First-principles data

formula  space group  system  functional  remark  result  measured
Na2Re2NiO7  #63  -  PBE+U  -  largest spin moment on one atom 1.730 μB  -
Cd2MnSeTe2  #44  -2% biaxial strain in the (001) plane  DFT (PBEsol)  -  largest spin moment on one atom 4.235 μB; energy relative to the unstrained cell 3.303 meV/atom; mean in-plane stress, positive in tension -0.866 GPa  -
manganese metatitanate-II  -  -0.75% biaxial strain in the (0001) plane  r2SCAN meta-GGA  -  largest spin moment on one atom 4.343 μB  unstrained MnTiO3 (R3c): ordered moment = 3.9 μB (for Mn, 2 K, neutron diffraction)
EuFe2Co2Ge2  Pnnm  -  PBE+U  -  largest spin moment on one atom 6.710 μB  -
Rb2Mn3SnF12  #166  -  PBE+U  -  largest spin moment on one atom 4.670 μB  -
vanadium(IV) oxide  #87  at 10 GPa  DFT-LDA  -  largest spin moment on one atom 1.090 μB  -
GdYSb2  #166  -  r2SCAN meta-GGA  -  largest spin moment on one atom 7.064 μB  -
wolframite nickel tungsten oxide  -  +1.5% uniaxial strain along [001]  DFT (PBEsol)  -  largest spin moment on one atom 1.540 μB; energy relative to the unstrained cell 1.626 meV/atom; uniaxial stress, positive in tension 3.564 GPa  unstrained NiWO4 (P2/c): ordered moment = 2.25 μB (single crystal, for Ni, single-crystal neutron diffraction)
Rb2CrMo3O12  #166  -  r2SCAN meta-GGA  -  largest spin moment on one atom 1.920 μB  -
Lu2NiSn3  #194  -  DFT (PBE)  -  largest spin moment on one atom 0.000 μB  -
Cs2MnS2  #72  +1.5% uniaxial strain along [001]  DFT (PBEsol)  -  largest spin moment on one atom 4.163 μB; energy relative to the unstrained cell 0.913 meV/atom; uniaxial stress, positive in tension 0.650 GPa  -
Cs2LiCoF6  #166  -  r2SCAN meta-GGA  doubtful: the run may have ended in a false, metastable or unconverged electronic or spin state  largest spin moment on one atom 3.114 μB  -
ScNiAl  #38  -  DFT (PBE)  -  largest spin moment on one atom 0.000 μB  -
Li2MnVF10  #2  -  PBE+U  -  largest spin moment on one atom 2.980 μB  -
CsCrP2Se7  C2  +1% uniaxial strain along [100]  DFT (PBE)  -  largest spin moment on one atom 2.846 μB; energy relative to the unstrained cell 0.420 meV/atom; uniaxial stress, positive in tension 0.437 GPa  -
potassium hexafluoromolybdate(III)  #225  at 5 GPa  HSE06@PBE  -  largest spin moment on one atom 2.440 μB  -
Bi2ScFeO6  #146  +3% biaxial strain in the (11-20) plane, other dimensions held  DFT (PBEsol)  -  largest spin moment on one atom 3.939 μB; mean in-plane stress, positive in tension 5.610 GPa  -
Mn2BiSb2O7  #36  -  PBE+U  -  largest spin moment on one atom 4.410 μB  -
CdCl2-type cobaltous chloride  #166  +0.8% uniaxial strain along [11-20]  HSE06 hybrid DFT  -  largest spin moment on one atom 2.689 μB  unstrained CoCl2 (rhombohedral, R-3m): ordered moment = 3 μB (for Co, neutron diffraction)
MnMgOS  #8  -  DFT (PBE)  -  largest spin moment on one atom 4.374 μB  -
BaSrFeBiO6  #216  -  DFT (PBE)  not the ground state  largest spin moment on one atom 2.480 μB  -
Mg2CuV2O8  #14  -  PBE+U  -  largest spin moment on one atom 0.570 μB  -
spinel nickel orthogermanate  -  +1.5% biaxial strain in the (001) plane, other dimensions held  DFT-LDA  -  largest spin moment on one atom 1.530 μB  unstrained Ni2GeO4 (cubic, Fd-3m): ordered moment = 2.2 μB (for Ni, 4.2 K)
LiSrTiH6  #216  -  DFT (PBEsol)  -  largest spin moment on one atom 0.642 μB  -
CaCoP2O7  #2  -  PBE+U  -  largest spin moment on one atom 2.760 μB  -
FeCoB2  P21/m  -  r2SCAN meta-GGA  doubtful  largest spin moment on one atom 1.370 μB  -
CsNiFeF6  #74  -  r2SCAN meta-GGA  -  largest spin moment on one atom 4.260 μB  -
Sr3MnPtO6  #167  -  r2SCAN meta-GGA  -  largest spin moment on one atom 4.490 μB  -
nickel(III) phosphate  #152  -  DFT (PBEsol)  -  largest spin moment on one atom 1.891 μB  -
cobaltous chromate  #62  -  DFT (PBE)  -  largest spin moment on one atom 0.567 μB  -
CsNiSnF7  #63  -  r2SCAN meta-GGA  -  largest spin moment on one atom 1.790 μB  -
Rb6TiCrO7  Pc  -  PBE+U  -  largest spin moment on one atom 1.950 μB  -